{"compound": "Ti9O2N4(11-23)", "space_group": "P-3c1", "method": "r²SCAN", "r2SCAN-calculated fluorine adsorption energy ΔE_F [eV]": -2.889}
{"compound": "RhW7S16", "space_group": "P1", "method": "HSE06+D3", "net spin moment [μB/atom]": 0.0}
{"compound": "Hf15AuC8N8", "space_group": "P1", "method": "r²SCAN", "ΔEf [eV/atom]": -1.4}
{"compound": "UFe3B2", "space_group": "P6/mmm", "method": "r²SCAN", "largest site-resolved magnetic moment [μ_B]": 1.97, "Js [T]": 0.22, "absolute value of the spin polarization at EF [%]": 59}
{"compound": "Na2UO4", "space_group": "Pbam", "system": "(100) surface", "method": "r²SCAN", "surface energy [J/m^2]": 0.6}
{"compound": "BaIn2Te2S2", "space_group": "Cccm", "system": "(011) surface", "method": "r2SCAN+rVV10", "surface energy [J/m^2]": 0.3}
{"compound": "CuAlP2S6", "space_group": "R3", "method": "r²SCAN", "modulus of elasticity in shear [GPa]": 18, "Young's modulus E [GPa]": 44}
{"compound": "geikielite (MgTiO3)", "space_group": "R-3", "method": "G0W0@r2SCAN, before the exciton", "calculated G₀W₀ quasiparticle gap (excitonic effects neglected) [eV]": 5.92}
{"compound": "ordered Ga0.75Al0.25N", "space_group": "Pm", "method": "a fit to the RPA's screening (on r2SCAN's bands)", "reciprocal screening length [Å⁻¹]": 1.42}
{"compound": "SrYCuS3(012)", "space_group": "Pnma", "method": "r²SCAN", "surface energy [J/m^2]": 0.7}
{"compound": "Ti2NbSi", "space_group": "Cmcm", "method": "r²SCAN", "net spin moment [μB/atom]": 0.0}
{"compound": "BaZn(CN2)2", "space_group": "Pbca", "method": "r2SCAN+rVV10", "average volume per atom [Å^3/atom]": 15, "experimental value": "volume = 15.48 Å³/atom (293 K, diffraction)"}